First-principles data

compound, symmetry, system, method, remark, WF [eV], measured
orthorhombic MoTi(100) surface, Cmmm, film thickness 9.5 Å, PBE, -, 3.7, -
HfSiTe, -, "isolated sheet, +0.5% in-plane biaxial strain", r²SCAN+rVV10, doubtful, 4.7, -
orthorhombic ordered Hf₀.₇₅Zr₀.₂₅N(100) surface, Imm2, film thickness 7.8 Å, LDA, -, 4.1, -
NiZr, -, "thin film exposing the (001) face, ca. 8 Å thick, outermost nickel exchanged for platinum", LDA, -, 4.1, -
tetragonal AlNi₂Hf₂(100) surface, P4/mbm, film thickness 10.5 Å, PBE, -, 3.8, -
CoPt, -, "(11-20) film, about 8 Å thick ({110} on the underlying cubic axes), with Fe for the outermost Co", r2SCAN, -, 4.7, -
L10 PtFe(110) surface, P4/mmm, film thickness 3.8 Å, LDA, -, 5.4, -
alpha-ThSi2-type SrSi₂(110) surface, -, film thickness 10.9 Å, PBEsol, -, 3.4, -
trigonal CrMo₂WN₄(11-20) surface, P-3m1, film thickness 4.2 Å, PBE, doubtful, 4.1, -
Ba2CuO3, Immm, "(001) surface, 13.0 Å film", PBEsol, -, 1.7, -
monoclinic Co₄Fe(100) surface, C2/m, film thickness 3.6 Å, PBEsol, -, 4.8, -
TiZrTe₃Se, -, isolated sheet, LDA, -, 5.2, -
L10 NiPd(110) surface, P4/mmm, film thickness 9.4 Å, PBEsol, -, 5.1, -
trigonal Sn₄Cu₃Au(10-10) surface, P-3m1, film thickness 7.4 Å, PBE, -, 4.2, -
monoclinic Al₂NiCo(001) surface, P2₁, film thickness 13.7 Å, r2SCAN, -, 4.5, -
NiTe2, -, "(10-10) film, about 10 Å thick, with Cl for the outermost Te", PBE, -, 5.5, -
orthorhombic ordered W₀.₅Mo₀.₅N(100) surface, Pnnm, film thickness 4.9 Å, PBE+rVV10L, -, 4.7, -
hexagonal ordered Hf₀.₅Zr₀.₅N(11-20) surface, P-6m2, film thickness 7.9 Å, PBEsol, -, 3.9, -
tetragonal VTiN₂(110) surface, P4/mmm, film thickness 8.3 Å, LDA, -, 3.7, -
monoclinic FeTeS(010) surface, P2₁/c, film thickness 8.9 Å, PBE, doubtful, 4.6, -
monoclinic Fe₃Mn₂(100) surface, C2/m, film thickness 3.5 Å, revPBE, doubtful, 4.5, -
SnSb₂Te₄, -, "neutral tellurium on the tin site in a sheet, 28 atoms per supercell", optB88-vdW, -, 4.6, -
1T-TaSe₂, -, "isolated sheet, 3-layer slab", PBE+D3(BJ), -, 4.7, "TaSe2 (P63/mmc): work function = 5.5 eV (film, 4 layers, in-situ ultraviolet photoemission)"
ZrSnS4, P2/m, "sheet, 3 layers", LDA, -, 6.7, -
rhombohedral Al₃Cu₄(11-20) surface, R-3m, film thickness 5.4 Å, RPBE, -, 3.9, -
CdI2-type FeBr2, P-3m1, "sheet, 2 layers", rev-vdW-DF2, -, 5.4, -
CsCl-type AlCo(110) surface, -, film thickness 8.1 Å, PBE, -, 4.9, -
orthorhombic Cu₅Ni(010) surface, Cmmm, film thickness 21.2 Å, optB88-vdW, -, 4.8, -
trigonal Ni₂Pd(10-10) surface, P-3m1, film thickness 11.4 Å, r2SCAN, -, 4.7, -
orthorhombic PtSi, Pnma, "(010) surface, 3.6 Å film", PBE, -, 5.0, PtSi (Pnma): work function = 5.4 eV (approximate mid-value of reported values)
LaAu, Cmcm, "(010) surface, 5.7 Å film", PBE, -, 1.7, -
trigonal SiC(11-20) surface, P3m1, film thickness 6.2 Å, PBE, doubtful, 4.8, "SiC (phase not stated): work function = 3.5 eV (apparent (Richardson) work function, thermionic emission)"